Computed values

| Crystal | Space group | Functional | Result | experiment |
|---|---|---|---|---|
| zinc gallate spinel | - | r2SCAN+D3 | stiffness matrix element C33 275 GPa; stiffness matrix element C44 119 GPa; stiffness matrix element C66 119 GPa | - |
| K2Hg(CN)4 | Fd-3m | PBEsol | a-axis length 12.776 angstrom | a = 12.786 Å (cubic) |
| orthorhombic platinum silicide | - | r2SCAN+D3 | volume per atom 15 Å³ per atom | volume = 14.95 Å³/atom (diffraction) |
| Magnéli phase tetravanadium heptoxide | - | r2SCAN0 | spin moment per V atom 1.50 Bohr magnetons | - |